First-principles data

| Compound | Space group | Case | Theory | Average volume per atom [Å3/atom] | expt. |
|---|---|---|---|---|---|
| CaCuSr₄ | No. 123 | - | HSE06 hybrid DFT | 44 | - |
| CoPtIr2Ge2Si6 | Pm | -3% biaxial strain in the (001) plane | HSE06 hybrid DFT | 15 | - |
| CdN₂Zr | No. 156 | - | PET-MAD-S 1.6 (machine-learned potential) | 14 | - |
| C₅H₁₄ClN₃ | No. 14 | - | rVV10 | 9 | volume = 8.91 Å³/atom (120 K, diffraction) |
| Rb2NbO3F | I4mm | - | r2SCAN meta-GGA | 17 | - |
| Al₆CoMoW | No. 3 | - | PET-OMat-S (machine-learned potential) | 15 | - |
| LaPdSr₃ | No. 107 | - | r²SCAN+SOC | 44 | - |
| Ga2Al2NP3 | Cm | -1% biaxial strain in the (100) plane | PET-OMat-S (machine-learned potential) | 18 | - |